Calculated properties

When VMn2BiO7 (Cm) (biaxial ε_∥ = +2%, (001) plane) is calculated with PBE, the cell parameter a is 7.500 angstrom, the b is 7.266 angstrom, the c-axis length is 5.349 angstrom, the ρ_calc is 5.633 g/cm³, the nearest-neighbor distance averaged over all atoms is 1.872 angstrom and the min. Mn–1NN distance is 1.911 angstrom. When NiPdGe2 (P21/m) (biaxial ε_∥ = +3%, (010) plane) is calculated with PBE, the cell parameter a is 5.779 angstrom, the b is 3.388 angstrom, the c-axis length is 6.286 angstrom, the ρ_calc is 8.374 g/cm³, the nearest-neighbor distance averaged over all atoms is 2.436 angstrom and the min. Pd–1NN distance is 2.544 angstrom. We ran PBE+U on Eu4Au9Cd13 (P-6m2) and found that its cell parameter a is 12.86 angstrom and its c-axis length is 4.438 angstrom. When NiPtGeSi (Pm) is calculated with PBE, the cell parameter a is 5.474 angstrom, the b is 3.555 angstrom, the c-axis length is 5.998 angstrom, the ρ_calc is 10.09 g/cm³, the nearest-neighbor distance averaged over all atoms is 2.384 angstrom and the conventional unit cell angle β is 90.24 deg. When Nb2Ti2CN3 (Pmmm) (-1% axial strain in the [010] direction) is calculated with PBEsol, the cell parameter a is 3.061 angstrom, the b is 4.269 angstrom, the c-axis length is 6.147 angstrom, the ρ_calc is 6.936 g/cm³, the nearest-neighbor distance averaged over all atoms is 2.135 angstrom and the min. C–1NN distance is 2.135 angstrom. We ran PBE on GaIn2ScO6 (R3) (biaxial ε_∥ = +1.2%, (0001) plane) and found that its cell parameter a is 5.446 angstrom, its c-axis length is 14.25 angstrom, its ρ_calc is 5.993 g/cm³, its nearest-neighbor distance averaged over all atoms is 2.063 angstrom, its min. Ga–1NN distance is 1.999 angstrom and its longest Ga bond length in the first coordination shell is 2.133 angstrom. When IrTiSi2 (P21/m) (+1.5% axial strain in the [001] direction) is calculated with PBEsol, the cell parameter a is 4.628 angstrom, the b is 3.967 angstrom, the c-axis length is 6.197 angstrom, the ρ_calc is 8.774 g/cm³, the nearest-neighbor distance averaged over all atoms is 2.427 angstrom and the min. Ti–1NN distance is 2.433 angstrom. When ordered Al0.5Ga0.5P0.5As0.5 (Pmc21) (at 2 GPa) is calculated with PBEsol, the cell parameter a is 3.890 angstrom, the b is 6.734 angstrom, the c-axis length is 6.409 angstrom, the ρ_calc is 4.008 g/cm³, the nearest-neighbor distance averaged over all atoms is 2.368 angstrom and the min. As–1NN distance is 2.420 angstrom. We ran r2SCAN on Hf3Zr2N5 (C2/m) (-1% uniaxial strain along [100]) and found that its cell parameter a is 10.55 angstrom, its b is 3.217 angstrom, its c-axis length is 7.896 angstrom, its ρ_calc is 11.20 g/cm³, its nearest-neighbor distance averaged over all atoms is 2.241 angstrom and its min. N–1NN distance is 2.212 angstrom. We ran PBEsol on beta-bismuth(III) fluoride and found that its cell parameter a is 6.759 angstrom, its b is 7.172 angstrom, its c-axis length is 4.390 angstrom, its ρ_calc is 8.302 g/cm³ and its nearest-neighbor distance averaged over all atoms is 2.376 angstrom. Experiment gives BiF3 (Pnma) a = 6.56, b = 7.017, c = 4.845 Å (powder XRD, on the paper's own axes). Experiment gives BiF3 (phase not stated) a density of 8.32 g/cm³. We ran r2SCAN+D3(BJ) on Mo3ReS4Se4 (Pm) (+2.4% biaxial strain in the (001) plane) and found that its cell parameter a is 5.733 angstrom, its b is 3.300 angstrom, its c-axis length is 12.55 angstrom, its ρ_calc is 6.422 g/cm³, its nearest-neighbor distance averaged over all atoms is 2.440 angstrom and its min. Mo–1NN distance is 2.397 angstrom. We ran PBE+D3(BJ) on WTaS2Se2 (P3m1) (biaxial ε_∥ = +3%, (0001) plane) and found that its cell parameter a is 3.388 angstrom, its c-axis length is 12.25 angstrom, its ρ_calc is 8.000 g/cm³, its nearest-neighbor distance averaged over all atoms is 2.502 angstrom, its min. S–1NN distance is 2.449 angstrom and its longest S bond length in the first coordination shell is 2.472 angstrom. We ran PBEsol on Si4C3Ge (Amm2) and found that its cell parameter a is 3.159 angstrom, its b is 6.680 angstrom, its c-axis length is 9.478 angstrom, its ρ_calc is 3.670 g/cm³ and its nearest-neighbor distance averaged over all atoms is 1.953 angstrom. When HgPbSeTe (P63mc) (biaxial ε_∥ = +2.4%, (0001) plane) is calculated with PBE+D3(BJ), the cell parameter a is 4.501 angstrom, the c-axis length is 16.46 angstrom, the ρ_calc is 7.064 g/cm³, the nearest-neighbor distance averaged over all atoms is 2.832 angstrom, the min. Se–1NN distance is 2.626 angstrom and the longest Se bond length in the first coordination shell is 2.626 angstrom. We ran PBE+D3(BJ) on ordered W0.5Mo0.5S0.5Se1.5 (Cm) (biaxial ε_∥ = -1.6%, (100) plane) and found that its cell parameter a is 26.05 angstrom, its b is 3.194 angstrom, its c-axis length is 5.527 angstrom, its ρ_calc is 8.108 g/cm³, its nearest-neighbor distance averaged over all atoms is 2.477 angstrom and its min. Mo–1NN distance is 2.399 angstrom. When Zr2TiY (P3m1) is calculated with PBE, the cell parameter a is 3.257 angstrom, the c-axis length is 30.98 angstrom, the ρ_calc is 5.586 g/cm³, the nearest-neighbor distance averaged over all atoms is 3.082 angstrom, the min. Zr–1NN distance is 2.980 angstrom and the longest Zr bond length in the first coordination shell is 3.433 angstrom. We ran PBEsol on AlSc2N3 (C2/c) (biaxial ε_∥ = +1%, (100) plane) and found that its cell parameter a is 5.288 angstrom, its b is 9.361 angstrom, its c-axis length is 5.366 angstrom, its ρ_calc is 4.205 g/cm³, its nearest-neighbor distance averaged over all atoms is 2.138 angstrom and its min. Al–1NN distance is 2.099 angstrom. When ordered Ba0.5Ca0.5TiO3 (P4/mmm) (biaxial ε_∥ = +1.5%, (001) plane) is calculated with PBEsol, the cell parameter a is 3.977 angstrom, the c-axis length is 7.748 angstrom, the ρ_calc is 5.003 g/cm³, the nearest-neighbor distance averaged over all atoms is 2.110 angstrom, the min. Ti–1NN distance is 1.878 angstrom and the longest Ti bond length in the first coordination shell is 1.996 angstrom. When Cd4Hg2SeTe5 (P3m1) (+1.2% biaxial strain in the (0001) plane) is calculated with PBEsol, the cell parameter a is 4.608 angstrom, the c-axis length is 22.06 angstrom, the ρ_calc is 6.418 g/cm³, the nearest-neighbor distance averaged over all atoms is 2.786 angstrom, the min. Se–1NN distance is 2.677 angstrom and the longest Se bond length in the first coordination shell is 2.740 angstrom. When InAgAuPd (F-43m) (biaxial ε_∥ = -1.5%, (111) plane) is calculated with LDA, the cell parameter a is 6.386 angstrom, the ρ_calc is 13.43 g/cm³, the nearest-neighbor distance averaged over all atoms is 2.745 angstrom, the min. Ag–1NN distance is 2.746 angstrom, the longest Ag bond length in the first coordination shell is 2.821 angstrom and the relative change in the (111) interplanar spacing is 1.359 %. When SnO (tin(II) oxide) (Pmn21) (biaxial ε_∥ = +1.2%, (010) plane) is calculated with rVV10, the cell parameter a is 3.450 angstrom, the b is 5.850 angstrom, the c-axis length is 3.974 angstrom, the ρ_calc is 5.577 g/cm³, the nearest-neighbor distance averaged over all atoms is 2.162 angstrom and the min. O–1NN distance is 2.162 angstrom. In experiments on unstrained SnO (tetragonal, P4/nmm), the density is 6.446 g/cm³. We ran PBE on MoGeSi (I4mm) (biaxial ε_∥ = +2%, (001) plane) and found that its cell parameter a is 3.343 angstrom, its c-axis length is 8.021 angstrom, its ρ_calc is 7.286 g/cm³, its nearest-neighbor distance averaged over all atoms is 2.632 angstrom, its min. Mo–1NN distance is 2.666 angstrom and its longest Mo bond length in the first coordination shell is 2.741 angstrom. We ran PBE on MnNaF4 (P21/c) (biaxial ε_∥ = +1%, (001) plane) and found that its cell parameter a is 5.880 angstrom, its b is 5.048 angstrom, its c-axis length is 5.862 angstrom, its ρ_calc is 3.104 g/cm³, its nearest-neighbor distance averaged over all atoms is 1.941 angstrom and its min. Mn–1NN distance is 1.848 angstrom. In experiments on MnNaF4 (P21/c), a = 5.736, b = 4.892, c = 5.748 Å (single crystal, single-crystal X-ray diffraction, on the paper's own axes). We ran r2SCAN on MgSnGe2N4 (Cm) and found that its cell parameter a is 8.961 angstrom, its b is 5.598 angstrom, its c-axis length is 5.119 angstrom, its ρ_calc is 5.318 g/cm³, its nearest-neighbor distance averaged over all atoms is 1.909 angstrom and its conventional unit cell angle β is 123.2 deg.